First-principles data

| compound | space group | case | method | remark | result | experimental value |
|---|---|---|---|---|---|---|
| Sc₂CoAgAl₄ intermetallic | Amm2, no. 38 | - | GGA-PBEsol | - | ΔHf -0.46 eV atom⁻¹ | - |
| SiC | P3m1 | - | LDA | - | V/N 10.1 Å³/atom | SiC (R3m): volume 10.36 Å³/atom (diffraction) |
| CdTiSeO6 | P-31c | - | PET-MAD-S 1.6 (machine-learned potential) | - | GH 52.57 GPa; Young's modulus (Voigt–Reuss–Hill average) 139.7 GPa; C11 288.3 GPa; C12 149.4 GPa; C13 77.78 GPa; C33 146.0 GPa | - |
| GeTeF₆ | R3̄, no. 148 | at 5 GPa | CHGNet 0.3.0 (machine-learned potential) | - | V/N 13.8 Å³/atom | - |
| Sc₂ZnSb₄ (scandium zinc antimonide) | P4̄m2, no. 115 | - | vdW-DF2 | - | V/N 27.4 Å³/atom | - |
| CBrAs | R3m | -0.5% biaxial strain in the (0001) plane | HSE06+D3 | - | V/N 33.5 Å³/atom | - |
| MgCd₂Sn₂Te₅ (magnesium cadmium tin telluride) | R3̄m, no. 166 | - | revTPSS | doubtful: it includes the strain energy of another functional's geometry | ΔHf -0.41 eV atom⁻¹ | - |
| CaPdPO₆ | P312, no. 149 | - | BLYP | - | ΔHf -1.66 eV atom⁻¹ | - |